Simulation summary

Crystal & Space group & Theory & Remark & E_form [eV per atom] & experimental value \\
\hline
orthorhombic perovskite sodium magnesium fluoride & - & rev-vdW-DF2 & - & -3.37 & formation enthalpy = -1716 kJ/mol (298 K) \\
HgCr2S4 & Fd-3m & PBEsol & - & -0.58 & - \\
jeppeite (potassium hexatitanate) & - & revPBE & - & -2.78 & - \\
beta-sodium ferrite & - & rev-vdW-DF2 & - & -1.62 & formation enthalpy = -698.3 kJ/mol (orthorhombic, 298 K) \\
ISSc & Pmmn & MS2 & - & -1.77 & - \\
As₂O₅ (arsenic(V) oxide) & P2₁2₁2₁ & revPBE+D3 & - & -0.98 & formation enthalpy = -920.1 kJ/mol (298 K) \\
half-Heusler HoNiSb & - & r2SCAN+D4 & - & -1.02 & - \\
Br₂Hg₃Se₂ & C2/m & optB86b-vdW & - & -0.33 & - \\
NaH₃Se₂O₆ (sodium trihydrogen selenite) & P2₁/c & PBE & - & -1.03 & formation enthalpy = -1316.6 kJ/mol, or -1.1372 eV/atom (single crystal, 298.15 K, solution/reaction calorimetry) \\
ThO2 & Fm-3m & PBEsol & - & -3.96 & formation enthalpy = -1226.4 kJ/mol (fluorite, 298 K, combustion calorimetry) \\
CdMoTeO₆ (cadmium telluromolybdate) & P4̄2₁m & revPBE & it relaxed far from the starting structure & -1.39 & - \\
L12 Rh₃Sc & - & r2SCAN0 & - & -0.82 & formation enthalpy = -206.8 kJ/mol (powder, direct synthesis calorimetry) \\
CaP₂Zn₂ & P3̄m1 & B3LYP & - & -0.85 & - \\
Se₅SnSr₂ & P2₁2₁2 & vdW-DF-cx & - & -1.23 & - \\
cubic Laves phase V₂Zr & - & HSE06 & - & -0.07 & - \\
orthorhombic silicon phosphide & - & LAK & - & -0.17 & formation enthalpy = -15 kcal/mol \\
B₅BaKO₉ & P2₁/c & PBE0 & - & -2.66 & - \\
BrCuSe₃ & Pmna & HSE06+D3 & - & -0.19 & - \\
C16 copper dialuminide & - & revPBE+D3 & - & -0.12 & formation enthalpy = -40.2 kJ/mol (θ) \\
CdI2-type zirconium diselenide & - & HSE06 & - & -1.56 & - \\
AlC₃Ta₄ & P6₃/mmc & optB86b-vdW & - & -0.57 & - \\
chalcopyrite-type ZGP & - & r2SCAN+rVV10 & - & -0.28 & formation enthalpy = -96.7 kJ/mol, or -0.251 eV/atom \\
chalcopyrite silver indium diselenide & I4̄2d & PBEsol & - & -0.37 & formation enthalpy = -241.8 kJ/mol \\
D024 Pd₃Ti & P6₃/mmc & SCAN & - & -0.70 & formation enthalpy = -260 kJ/mol (powder, direct synthesis calorimetry) \\
BaGa₄Se₇ (BGSe) & Pc & rev-vdW-DF2 & - & -0.87 & - \\
rock-salt MnO & Fm-3m & HSE06 & - & -1.89 & formation enthalpy = -92 kcal/mol (manganosite, 298 K) \\
InNaTe₂ & I4/mcm & LAK & - & -0.71 & - \\
BaNaO₉P₃ & P2₁2₁2₁ & LAK & - & -2.64 & - \\
trirutile zinc antimonate & - & PBE & - & -1.35 & - \\
CoP2 & P21/c & r2SCAN & - & -0.51 & - \\
scheelite-type barium molybdate & - & r2SCAN & - & -2.73 & formation enthalpy = -368.5 kcal/mol (298 K) \\
CuFeSe₂ (copper iron selenide) & P4̄2m & vdW-DF3-opt2 & - & -0.25 & - \\